PBEsol run on HfAg2 [P4/nmm] finished: average volume per atom = 18 A^3/atom
MACE-MPA-0 (machine-learned potential) run on Ba2SbO6 [Fm-3m] finished: average volume per atom = 17 A^3/atom
optB88-vdW run on Pt2Al [Fm-3m] finished: average volume per atom = 16 A^3/atom
PET-MAD-S 1.6+D3(BJ) (machine-learned potential) run on AgCu2PS4 [Pmn21], +0.8% uniaxial strain along [010] finished: average volume per atom = 18 A^3/atom
SevenNet-0 (machine-learned potential) run on SrRhNi [Imma] finished: average volume per atom = 18 A^3/atom
r2SCAN run on Sr2GaSi3 [Pmm2] finished: average volume per atom = 23 A^3/atom
OFR2 run on AuCu [Pm-3m] finished: average volume per atom = 14 A^3/atom [experiment: AuCu (P4/mmm): volume 14.39 Å³/atom (diffraction)]
r2SCAN run on Ta2V2CN [Pm] finished: average volume per atom = 12 A^3/atom
r2SCAN+D3(BJ) run on ordered Ti0.5Zr0.5S2 [Cm] finished: average volume per atom = 21 A^3/atom
r2SCAN run on CsNa2LaI6 [R3] finished: average volume per atom = 46 A^3/atom
WC run on ordered Rb0.75K0.25I [Cmmm], biaxially strained by -1% in the (001) plane finished: average volume per atom = 47 A^3/atom
PET-OMat-S (machine-learned potential) run on W3VC2Si2 [P3m1] finished: average volume per atom = 13 A^3/atom
PBEsol run on CoPdCu2N [P4/mmm] finished: average volume per atom = 11 A^3/atom
HSE06 run on ErLuV2O8 [I-4] finished: average volume per atom = 12 A^3/atom
vdW-DF-C09 run on CsAuF6 [R-3] finished: average volume per atom = 16 A^3/atom
HSE06 run on KTlCu2Br4 [I222] finished: average volume per atom = 33 A^3/atom
rSCAN run on Mg3NP [Pm-3m] finished: average volume per atom = 14 A^3/atom
N12 run on In4As2NP [Cm] finished: average volume per atom = 24 A^3/atom
r2SCAN run on Mn2GeSe4 [Cmmm] (remark: not the ground state) finished: average volume per atom = 22 A^3/atom [experiment: Mn2GeSe4 (Pnma): volume 23.35 Å³/atom (diffraction)]
rev-vdW-DF2 run on Ba2IrZnN [P4/mmm], +2% uniaxial deformation along [110] finished: average volume per atom = 26 A^3/atom
r2SCAN run on ordered CdSe0.25Te0.75 [Pm] finished: average volume per atom = 34 A^3/atom
HSEsol run on Ti6PtSn2 [P-62m] finished: average volume per atom = 17 A^3/atom
HSE06 run on K2TlPO4 [I-42m] finished: average volume per atom = 18 A^3/atom
HSEsol run on ZrNbTa2Ge2 [P4mm] finished: average volume per atom = 17 A^3/atom